First-principles data

According to DFT-LDA, the Si-II(110) surface (t_film = 11.9 Å) has a computed E_gap of 0.0 eV. When bulk Si (adamantine, Fd-3m) is measured, the band gap is 1.12 eV (300 K). At the DFT (r2SCAN) level, the (10-11) surface of TiCo6Ge6 (P6/mmm) (3.8 Å film) shows a computed E_gap of 0.0 eV. At the HSE06@PBE level, the CdAs(010) surface (Pbca, no. 61) (t_film = 3.9 Å) shows a computed E_gap of 1.3 eV. At the HSE06@PBE level, the scheelite-type HfGeO4(001) surface (t_film = 5.3 Å) shows a computed E_gap of 5.0 eV. According to HSE06@PBE, the (001) surface of rock-salt ZnO (Fm-3m) (19.2 Å film) has a computed E_gap of 2.6 eV. In the lab, bulk ZnO (hexagonal, P63mc) shows a band gap of 3.3 eV. According to PBE0+D3(BJ), InGaAs2 (Amm2, no. 38) has a computed E_gap of 1.3 eV. Experiment gives Ga0.5In0.5As (alloy, F-43m) a band gap of 0.72 eV (polycrystal, 300 K, direct, n = 5e16 to 2.5e18 cm-3, photoconductivity). At the hybrid DFT (HSE06) level, SnCSi (P3m1, no. 156) shows a computed E_gap of 0.5 eV. At the DFT (r2SCAN) level, the rock-salt NaBr(001) surface (Fm-3m, no. 225) (t_film = 11.8 Å) shows a computed E_gap of 5.1 eV. Measurements on bulk NaBr (Fm-3m) find a band gap of 7.1 eV. At the HSE06@PBE level, the GaBN2(11-20) surface (P3m1, no. 156) (t_film = 4.3 Å) shows a computed E_gap of 2.8 eV. According to DFT (r2SCAN), Zr5GaSn3 (P63/mcm) has a computed E_gap of 0.0 eV. At the LAK level, ScAlMgO4 (R3m, no. 160) shows a computed E_gap of 5.2 eV. According to PBE+D3(BJ), In6TeSe2S3 (Cm, no. 8) has a computed E_gap of 0.4 eV. According to HSE06@PBE, Li3Al2GaO6 (C2/m, no. 12) has a computed E_gap of 7.0 eV. According to HSE06@PBE, Li2TaNbO6 (C2, no. 5) has a computed E_gap of 5.7 eV. At the hybrid DFT (HSE06) level, the PbSnSSe(11-20) surface (R3m, no. 160) (t_film = 4.2 Å) shows a computed E_gap of 1.9 eV. At the PBE0@PBE level, RbKSn2O3 (R-3m, no. 166) shows a computed E_gap of 2.3 eV. According to GLLB-SC, WMoSe4 (Pmma) has a computed E_gap of 1.2 eV. As measured, Mo0.5W0.5Se2 (monolayer, P63/mmc) has an optical gap of 1.63 eV (monolayer, 12 K, photoluminescence). According to optB88-vdW, the HfZr2N3(010) surface (C2/m, no. 12) (t_film = 4.8 Å) has a computed E_gap of 0.0 eV. At the DFT (r2SCAN) level, the WC-type NbN(11-20) surface (t_film = 8.8 Å) shows a computed E_gap of 0.0 eV. Experimentally, bulk NbN (phase not stated) has a band gap of 0 eV (a metal, no gap). According to HSE06@PBE, InAlO3 (Cm, no. 8) has a computed E_gap of 3.4 eV. At the vdW-DF2 level, a two-dimensional structure of WTeS (C2/m, no. 12) (2-layer-thick film) shows a computed E_gap of 0.8 eV. At the hybrid DFT (HSE06) level, CsSnBr3 (R-3m) shows a computed E_gap of 0.7 eV. At the HSE06@PBE level, a two-dimensional structure of Bi3SbS6 shows a computed E_gap of 1.4 eV. According to DFT (r2SCAN), the Sc3In2N5(110) surface (C2/m, no. 12) (t_film = 9.1 Å) has a computed E_gap of 1.0 eV. According to SCAN, a (100)-oriented film of ZrO2 (thickness ≈ 8 Å) has a computed E_gap of 4.0 eV. At the AM05 level, In3AlSb4 (Pmm2, no. 25) (remark: doubtful: so small a gap may close between the k-points) shows a computed E_gap of 0.1 eV. According to DFT-LDA, InGaAlP3 (P3m1, no. 156) has a computed E_gap of 0.9 eV. At the PBEsol+D3(BJ) level, Cd3HgS4 (Cm, no. 8) shows a computed E_gap of 0.6 eV. At the HSE06@PBE level, the A-type Y2O3(0001) surface (P-3m1, no. 164) (t_film = 17.7 Å) shows a computed E_gap of 5.8 eV. As measured, bulk Y2O3 (cubic, Ia-3) has a band gap of 5.6 eV. At the DFT (PBEsol) level, FeGa3 (P4_2/mnm, no. 136) shows a computed E_gap of 0.4 eV. According to HSE06@PBE, the (010) surface of GeSi7 (Cmm2) (4.7 Å film, hydrogen-capped) has a computed E_gap of 1.7 eV. At the HSE03 level, the (110) surface of thortveitite-type Mg2As2O7 (C2/m) (15.5 Å film) shows a computed E_gap of 4.8 eV.